First-principles data

| compound | space group | case | functional | remark | result | experimental value |
|---|---|---|---|---|---|---|
| ilmenite-type manganese metagermanate | R-3 | - | r2SCAN | - | largest spin moment on one atom 4.507 μB | ordered moment 4.6 μB (for Mn, at 4.2 K, by neutron diffraction, on a powder) |
| copper chromium disulfide | R3m | - | HSE06 | - | largest spin moment on one atom 3.113 μB | ordered moment 2.37 μB (for Cr, by neutron diffraction) |
| FePb2TaO6 | Fm-3m | - | PBEsol | - | largest spin moment on one atom 3.896 μB | FePb2TaO6 (alloy, R3m): ordered moment 3.08 μB (for Fe, 10 K, neutron powder diffraction) |
| K4Br3Cl | Im-3m | S substituting for Br, 1 in 12 | PBEsol | doubtful | largest spin moment on one atom 0.696 μB | - |
| 2H-barium manganite | P6<sub>3</sub>/mmc | - | PBE | - | largest spin moment on one atom 2.693 μB | ordered moment 1.31 μB (for Mn, 1.7 K, neutron powder diffraction) |
| Rb2Hf2O5 | P4/mmm | neutral Hf vacancy, 36-atom cell | r2SCAN | - | largest spin moment on one atom 0.501 μB | - |
| Li<sub>2</sub>VAlO<sub>4</sub> | Pmmn | - | PBE | - | largest spin moment on one atom 2.059 μB | - |
| cubic gadolinium(III) oxide | - | - | PBEsol | - | largest spin moment on one atom 6.786 μB | - |
| K2NiF4-type Sr<sub>2</sub>VO<sub>4</sub> | - | (001) facet, 12.6 Å slab | HSE06 | - | largest spin moment on one atom 0.774 μB | - |
| CrPS4 | C2/m | sheet, 1 layer | r2SCAN | - | largest spin moment on one atom 2.972 μB | - |
| chromium sulfur bromide | Pmmn | ultrathin sheet, N = 2 layers | LDA | - | largest spin moment on one atom 3.205 μB | - |
| CeAsS | P4/nmm | - | PBE | - | largest spin moment on one atom 0.587 μB | - |
| SrMn<sub>2</sub>O<sub>4</sub> | C2/c | - | PBE+U | - | largest spin moment on one atom 3.787 μB | - |
| potassium molybdate(VI) | P-1 | Sr<sub>K</sub> (site 2 of 2), 1/8 substitution | r2SCAN | - | largest spin moment on one atom 0.629 μB | - |
| MgZnV<sub>2</sub>F<sub>10</sub> | C2 | - | r2SCAN | - | largest spin moment on one atom 1.872 μB; energy of mixing from MgVF5 and ZnVF5 in the C2/c structure -0.081 meV/atom | - |
| LaP3O9 | C2221 | N substituting for O (site 4 of 5), 1 in 18 | r2SCAN | doubtful: differences from other cells or methods may come from unequal k-meshes, smearings or other settings | largest spin moment on one atom 0.576 μB | - |
| manganese(II) selenide | P-3m1 | - | PBE | - | largest spin moment on one atom 4.323 μB | - |
| Cr<sub>2</sub>I<sub>2</sub>ClBr<sub>3</sub> | - | ultrathin sheet | r2SCAN | - | largest spin moment on one atom 3.092 μB | - |
| Cs<sub>2</sub>CuF<sub>6</sub> | Fm-3m | - | PBE | - | largest spin moment on one atom 0.487 μB | - |
| NiClBr | R3m | ultrathin sheet, N = 2 layers | r2SCAN | - | largest spin moment on one atom 1.533 μB | - |
| CeLaTe6 | Amm2 | - | PBE+D3 | - | largest spin moment on one atom 0.609 μB | - |
| KFeSe<sub>2</sub> | C2/c | - | PBE | - | largest spin moment on one atom 2.691 μB | ordered moment 3 μB (for Fe, give or take 0.2) |
| TiRuO4 | Cmmm | - | PBE | doubtful | largest spin moment on one atom 0.768 μB | - |
| SrFe<sub>2</sub>P<sub>4</sub>O<sub>14</sub> | P-1 | - | r2SCAN | not the ground state | largest spin moment on one atom 3.989 μB | - |